MgC2O4·2H2O in Fddd was studied in r²SCAN+rVV10, where its slope of Eg versus pressure equals -30.5 meV/GPa, its calculated V(dE_g/dV) equals 0.63 eV, its calculated dE_g^dir/d ln V equals 0.48 eV and its bulk modulus −V(∂P/∂V) equals 20.8 GPa.
Within r²SCAN, α-LiGaO2 in R-3m is found to have a slope of Eg versus pressure of 51.7 meV/GPa, a calculated V(dE_g/dV) of -6.98 eV, a calculated dE_g^dir/d ln V of -7.61 eV and a bulk modulus −V(∂P/∂V) of 135 GPa.
Within r²SCAN, Bi2CuScS5 in Cmc21 is found to have a slope of Eg versus pressure of -36.4 meV/GPa, a calculated V(dE_g/dV) of 0.77 eV, a calculated dE_g^dir/d ln V of 0.77 eV and a bulk modulus −V(∂P/∂V) of 21.2 GPa.
Ba3Lu4O9 in R3 was studied in r²SCAN, where its slope of Eg versus pressure equals 18.4 meV/GPa, its calculated V(dE_g/dV) equals -2.21 eV, its calculated dE_g^dir/d ln V equals -2.21 eV and its bulk modulus −V(∂P/∂V) equals 120 GPa.
Within r²SCAN+rVV10, ordered Sr3Sb1.5P0.5 in P21/c, #14 is found to have a slope of Eg versus pressure of 33.4 meV/GPa, a calculated V(dE_g/dV) of -1.03 eV, a calculated dE_g^dir/d ln V of -1.03 eV and a bulk modulus −V(∂P/∂V) of 30.8 GPa.
Within r²SCAN+rVV10, Al2P2Se6 in R3, #146 is found to have a slope of Eg versus pressure of -42.6 meV/GPa, a calculated V(dE_g/dV) of 1.07 eV, a calculated dE_g^dir/d ln V of 0.80 eV and a bulk modulus −V(∂P/∂V) of 25.0 GPa.
Within r²SCAN+rVV10, β-zirconium diiodide is found to have a slope of Eg versus pressure of -30.7 meV/GPa, a calculated V(dE_g/dV) of 0.71 eV, a calculated dE_g^dir/d ln V of 1.01 eV and a bulk modulus −V(∂P/∂V) of 23.2 GPa.
antifluorite magnesium germanide was studied in r²SCAN, where its slope of Eg versus pressure equals -13.9 meV/GPa, its calculated V(dE_g/dV) equals 0.77 eV, its calculated dE_g^dir/d ln V equals -6.05 eV and its bulk modulus −V(∂P/∂V) equals 55.8 GPa. Experimentally, Mg2Ge (Fm-3m) has a bulk modulus of 54.6 GPa (single crystal, from measured single-crystal elastic constants).
Within r²SCAN+rVV10, zinc phosphorus trisulfide (Zn2P2S6) in C2/m, #12 is found to have a slope of Eg versus pressure of 53.3 meV/GPa, a calculated V(dE_g/dV) of -1.49 eV, a calculated dE_g^dir/d ln V of 1.52 eV and a bulk modulus −V(∂P/∂V) of 28.1 GPa.
Within r²SCAN, calcium thioaluminate (CaAl2S4) in Fddd, #70 is found to have a slope of Eg versus pressure of -43.5 meV/GPa, a calculated V(dE_g/dV) of 2.02 eV, a calculated dE_g^dir/d ln V of 1.74 eV and a bulk modulus −V(∂P/∂V) of 46.4 GPa.
LiEu3SiO4Cl3 in Pmna, #53 was studied in r²SCAN, where its slope of Eg versus pressure equals 36.4 meV/GPa, its calculated V(dE_g/dV) equals -1.76 eV, its calculated dE_g^dir/d ln V equals -1.70 eV, its d ln μ/d ln V of the magnetic moment μ equals 0.01 and its bulk modulus −V(∂P/∂V) equals 48.3 GPa.
β-iron(II) molybdate was studied in r²SCAN+U, where its slope of Eg versus pressure equals -47.8 meV/GPa, its calculated V(dE_g/dV) equals 4.55 eV, its calculated dE_g^dir/d ln V equals 4.55 eV, its d ln μ/d ln V of the magnetic moment μ equals 0.04 and its bulk modulus −V(∂P/∂V) equals 95.3 GPa.
Within r²SCAN+rVV10, Ag2FeSnSe4 in Pmn21, #31 is found to have a slope of Eg versus pressure of 32.1 meV/GPa, a calculated V(dE_g/dV) of -1.71 eV, a calculated dE_g^dir/d ln V of -1.97 eV, a d ln μ/d ln V of the magnetic moment μ of 0.14 and a bulk modulus −V(∂P/∂V) of 53.2 GPa.
Within r²SCAN, La3Hf2O4N3 in Imm2, #44 is found to have a slope of Eg versus pressure of -15.1 meV/GPa, a calculated V(dE_g/dV) of 2.27 eV, a calculated dE_g^dir/d ln V of 2.27 eV and a bulk modulus −V(∂P/∂V) of 151 GPa.
Within r²SCAN+rVV10, C4H12CuN10O2 in P21/c, #14 is found to have a slope of Eg versus pressure of -188 meV/GPa, a calculated V(dE_g/dV) of 3.45 eV, a calculated dE_g^dir/d ln V of 3.31 eV and a bulk modulus −V(∂P/∂V) of 18.4 GPa.
NH4Li2Be2F7 in Pnma was studied in r²SCAN, where its slope of Eg versus pressure equals 199 meV/GPa, its calculated V(dE_g/dV) equals -5.56 eV, its calculated dE_g^dir/d ln V equals -5.60 eV and its bulk modulus −V(∂P/∂V) equals 27.9 GPa.
NiCo5O12 in P-1, #2 was studied in r²SCAN+U+rVV10, where its slope of Eg versus pressure equals -37.9 meV/GPa, its calculated V(dE_g/dV) equals 1.76 eV, its d ln μ/d ln V of the magnetic moment μ equals 0.26 and its bulk modulus −V(∂P/∂V) equals 46.3 GPa.
potassium struvite (KMgPO4·6H2O) was studied in r²SCAN+rVV10, where its slope of Eg versus pressure equals 125 meV/GPa, its calculated V(dE_g/dV) equals -6.25 eV, its calculated dE_g^dir/d ln V equals -6.90 eV and its bulk modulus −V(∂P/∂V) equals 49.9 GPa.
RbY(TeO3)2 in Pnma, #62 was studied in r²SCAN, where its slope of Eg versus pressure equals -153 meV/GPa, its calculated V(dE_g/dV) equals 3.14 eV, its calculated dE_g^dir/d ln V equals 3.14 eV and its bulk modulus −V(∂P/∂V) equals 20.6 GPa.
Within r²SCAN+rVV10, thallium(I) trithiocarbonate (Tl2CS3) in C2/c, #15 is found to have a slope of Eg versus pressure of -237 meV/GPa, a calculated V(dE_g/dV) of 4.38 eV, a calculated dE_g^dir/d ln V of 2.02 eV and a bulk modulus −V(∂P/∂V) of 18.5 GPa.
potassium niobate (KNbO3) in P4mm, #99 was studied in r²SCAN, where its slope of Eg versus pressure equals 6.6 meV/GPa, its calculated V(dE_g/dV) equals -0.79 eV and its bulk modulus −V(∂P/∂V) equals 120 GPa. When KNbO3 (orthorhombic, Amm2) is measured, the bulk modulus is 143 GPa (300 K, isothermal, Murnaghan fit to 12 GPa, high-pressure X-ray diffraction).
C14H12CdN4OS2 in C2/c, #15 was studied in r²SCAN+rVV10, where its slope of Eg versus pressure equals -83.7 meV/GPa, its calculated V(dE_g/dV) equals 1.47 eV, its calculated dE_g^dir/d ln V equals 1.47 eV and its bulk modulus −V(∂P/∂V) equals 17.6 GPa.
calcium titanate (CaTiO3) in Imma, #74 was studied in r²SCAN, where its slope of Eg versus pressure equals 14.3 meV/GPa, its calculated V(dE_g/dV) equals -2.75 eV, its calculated dE_g^dir/d ln V equals -2.92 eV and its bulk modulus −V(∂P/∂V) equals 192 GPa. In experiments on CaTiO3 (Pnma), the bulk modulus is 179 GPa.
Within r²SCAN, indium monosulfide (InS) in Pnnm, #58 is found to have a slope of Eg versus pressure of -291 meV/GPa, a calculated V(dE_g/dV) of 5.72 eV, a calculated dE_g^dir/d ln V of 0.90 eV and a bulk modulus −V(∂P/∂V) of 19.6 GPa.